DFT results

Within HSE06, Cs1 Fe2 Sb2 (I4/mmm) is found to have a theoretical band gap Eg of 0.0 eV.

Within HSE06, a W dopant on a Si site in Mn5Si3-type pentaniobium trisilicide (doped with 16.7% tungsten) is found to have a density of states N(E) averaged over approximately EF ± 0.4 eV of 0.540 states/eV per atom.

A P dopant on an As site in Al1 As2 Na3 (Ibam) (1/16 substitution) was studied in PBEsol, where its ΔE_sub equals 0.0 eV.

Within HISS, the (1 0 0) surface plane of Cu1 V3 (Cmmm) (9.2 Å thick) is found to have a WF of 3.7 eV.

A Se dopant on an O site in a sheet of Ge2 O3 (1/18 substitution) was studied in r2SCAN (remark: doubtful), where its E_vac − E_CBM equals 2.5 eV.

A Pb dopant on a Si site in tantalum disilicide (TaSi2) (P3212) (1/18 substitution) was studied in PBEsol, where its density of states N(E) averaged over approximately EF ± 0.4 eV equals 0.307 states/eV per atom.

N substituting for O (site 3 of 8) in NbTi3O8 (Cm) (1 in 24) was studied in GFN1-xTB (tight binding), where its density of states N(E) averaged over approximately EF ± 0.4 eV equals 0.490 states/eV per atom.

Within r2SCAN, Ag2Ga2GeO6 (C2/m) is found to have a mean atomic volume of 13 Å3/atom.

Within BEEF-vdW, Al1 Co1 Mn2 (F-43m) (remark: doubtful: the moment doesn't fit the electron count, so bands are partly filled on this k-mesh) is found to have a maximum local spin moment of 3.145 μB.

In1 Ni1 Sc2 (P4/mmm) was studied in PBEsol+DMFT, where its theoretical band gap Eg equals 0.0 eV.

Neutral antisite Zr on the Li sublattice (site 2 of 2) in Li2 Rb2 Te4 Zr1 (C2) (simulation box of 36 atoms) was studied in r2SCAN, where its total magnetization of the cell equals 1 μB and its maximum local spin moment equals 0.227 μB.

Measurements on ZrSe2 (P-3m1) find an electron affinity of 5.02 eV ((001) face, photoemission threshold minus known band gap). Within HSE12, a 2D sheet of zirconium diselenide (ZrSe2) (P63mc) (3 layers thick) (remark: doubtful) is found to have an E_vac − E_CBM of 5.0 eV.

A Si dopant on an In site (site 2 of 3) in ordered In0.6Al0.4P0.2Sb0.8 (Cm) (1/9 substitution) was studied in PBEsol (remark: doubtful), where its ΔE_sub equals 0.9 eV.

holmium oxide (Ho2O3) (P-3m1) was studied in HISS (remark: not the ground state), where its net spin moment equals 1.6 Bohr magnetons per atom.

Within PBEsol, Co1 Cu8 (I4/mmm) is found to have a mean atomic volume of 11 Å3/atom.

Cd1 Pb4 Se3 Te2 (Cm) was studied in M06, where its theoretical band gap Eg equals 1.4 eV.